According to PBEsol, the (11-20) surface of TiO in P-6m2 (7.0 Å film) has a calculated Eg of 0.00 eV.
According to r2SCAN, ordered Hf0.5Zr0.5N in No. 166 has a calculated Eg of 0.00 eV.
When bulk Cl6Cs2Sn (Fm-3m) is measured, the optical gap is 4.89 eV (powder, diffuse reflectance). At the HSE06@PBE level, a (110) slab of vacancy-ordered double perovskite Cl6Cs2Sn (thickness t = 3.7 Å) shows a calculated Eg of 4.52 eV.
When bulk NiSi (Pnma) is measured, the band gap is 0 eV (metallic, no gap). According to WC, a (100) slab of NiSi in No. 59 (thickness t = 9.0 Å) has a calculated Eg of 0.00 eV.
At the PBEsol level, the (11-20) surface of GaAlPSb in R3m (4.1 Å film) shows a calculated Eg of 1.62 eV.
At the PBE level, a (100) slab of Ga6TaY in No. 107 (thickness t = 8.0 Å) shows a calculated Eg of 0.00 eV.
Experimentally, bulk GaAs (F-43m) has a band gap of 1.42 eV (300 K, bulk). At the PBE+D3 level, the (10-10) surface of wurtzite GaAs in P63mc (10.6 Å film) shows a calculated Eg of 0.84 eV.
In the lab, bulk CaCl2 (Pnnm) shows a band gap of 10.5 eV (single crystal, XPS and quantum yield). According to HSE06@PBE, a sheet of CaCl2 in R-3m (3 layers) has a calculated Eg of 7.11 eV.
In experiments on bulk Ge2Ti (Fddd), the band gap is 0 eV (metallic, no gap). According to PBE, a (100) slab of C54 Ge2Ti (thickness t = 6.2 Å) has a calculated Eg of 0.00 eV.
According to LDA, a (11-20) slab of Al3Cu in No. 166 (thickness t = 8.5 Å) has a calculated Eg of 0.00 eV.
According to PBE, BiCo2SbZr2 in No. 115 has a calculated Eg of 1.02 eV.
According to HSE06@PBE, Ba2H6LiNaPd2 in No. 164 has a calculated Eg of 2.29 eV.